Crystal & Symmetry & Case & Method & Remark & Result & expt. \\
\hline
KCuF6 & R-3 & - & DFT (LDA) & - & theoretical energy gap 0.57 eV & - \\
3R-AgGaO$_2$ & - & +0.8% uniaxial strain along [0001] & DFT-PBEsol & doubtful & hole conductivity effective mass (directional harmonic mean) 0.654 m_e & - \\
Ca2NCl & R-3m & +3% shear strain between [1-100] and [11-20] & DFT-PBEsol & - & theoretical energy gap 2.15 eV & - \\
cubic Sr$_2$ZrTaO$_6$ & Fm$\bar{3}$m & - & hybrid DFT (HSE06) & without LO-TO splitting & top zone-centre optical mode 827 1/cm & - \\
trigonal Cs$_2$AgCoCl$_6$ & P$\bar{3}$m1 & - & DFT-PBEsol & - & incompressibility 10 GPa & - \\
tetragonal Mn$_4$Fe$_2$Pd$_2$CoNi$_3$ & I4mm & - & r2SCAN-L & - & total magnetic moment per atom 2.08 μB per atom & - \\
monoclinic Mn$_5$Fe & Cm & - & PET-OMat-S (machine-learned potential) & - & formation energy -0.02 eV/atom & - \\
C3H6Cl6Si3 & P-1 & - & r2SCAN+D3(BJ) & - & hole conductivity effective mass (directional harmonic mean) 2.870 m_e & - \\
hexagonal CrGe$_2$ & P6$_2$22 & - & DFT (r2SCAN) & - & hole conductivity effective mass (directional harmonic mean) 1.371 m_e & - \\
cubic Pt & Fm$\bar{3}$m & - & EAM (force field) & - & isotropic shear modulus μ (Hill approximation) 37.49 GPa; Young's modulus (Voigt–Reuss–Hill average) 107.7 GPa; elastic stiffness c11 303.6 GPa; elastic stiffness c12 273.8 GPa; elastic stiffness c44 68.32 GPa; VRH Poisson's ratio 0.437 & shear modulus = 61 GPa (polycrystal, 291 K, pure, cast), Young's modulus = 168 GPa (isotropic), C11 = 346.7 GPa (fcc, 298 K), C12 = 251 GPa (cubic, single crystal, 298 K), C44 = 77 GPa (extrapolated to 0 K), Poisson's ratio = 0.397 (fcc, 298 K, annealed) \\
hexagonal U$_2$Fe$_3$Si & P6$_3$/mmc & - & DFT-PBEsol & - & unit cell dimension a 5.074 Å; c 7.319 Å; density ρ 13.67 g cm⁻³; mean nearest-neighbor separation 2.467 Å & a = 5.145, c = 7.717 Å (MgZn2 type) \\
C18H8N4O2 & P21/c & at 1 GPa & r2SCAN+D3(BJ) & - & unit cell dimension a 3.637 Å; b-axis lattice constant 8.949 Å; c 18.11 Å; density ρ 1.774 g cm⁻³; mean nearest-neighbor separation 1.190 Å; min. H–1NN distance 1.080 Å & C18H8N4O2 (P21/c): a = 3.893 Å (single crystal, 296 K, single-crystal X-ray diffraction, on the paper's own axes) \\